DFT results

Task: estimate the GGA-PBEsol result for La₂AgCuSi₂ [P6̄m2, #187] (+0.8% axial strain in the [0001] direction).
Answer: atomic volume 21.9 A^3/atom

Q: What does GGA-PBE give for TaTiO₄ [Cmmm, #65] (biaxially strained by -1.5% in the (100) plane)?
A: The atomic volume is 11.2 A^3/atom.

Task: estimate the PET-MAD-S 1.6 (machine-learned potential) result for NiCu₂Zn [P4/mmm, #123] (biaxially strained by +2% in the (001) plane).
Answer: atomic volume 11.7 A^3/atom
As measured, unstrained NiCu2Zn (P4/mmm) has a volume of 12.01 Å³/atom (diffraction).

Q: What does TPSS give for MgPtAgGa [F-43m] (at 2 GPa)?
A: The atomic volume is 16.0 A^3/atom.

Q: What does GGA-PBE give for Co₂Pd₂SiGe [P6̄m2, #187] (remark: not the ground state; doubtful)?
A: The atomic volume is 13.3 A^3/atom.

Q: What does PET-OMat-S (machine-learned potential) give for V₃Ti₂Ge₃ [P6₃/mcm, #193]?
A: The atomic volume is 15.0 A^3/atom.

Task: estimate the r2SCAN+rVV10 result for Sc₂Ge₂Se₂S₃ [P3m1, #156] (biaxially strained by +1% in the (0001) plane).
Answer: atomic volume 21.9 A^3/atom

Task: estimate the PET-MAD-S 1.6 (machine-learned potential) result for In₃Al₃N₅P [P3m1, #156].
Answer: atomic volume 14.3 A^3/atom

Q: What does SevenNet-l3i5 (machine-learned potential) give for Ti3Co2NiSi3 [Amm2] (+2.25% biaxial strain in the (001) plane)?
A: The atomic volume is 13.3 A^3/atom.

Task: estimate the PBE+D3(BJ) result for NbWS₄ [P6̄m2, #187].
Answer: atomic volume 18.0 A^3/atom

Task: estimate the MEAM (force field) result for MnFe₃ [C2/m, #12] (+0.75% axial strain in the [100] direction).
Answer: atomic volume 12.0 A^3/atom

Q: What does GFN1-xTB (tight binding) give for Ga₃AlP₃As [Cm, #8] (biaxially strained by +3% in the (001) plane)?
A: The atomic volume is 23.2 A^3/atom.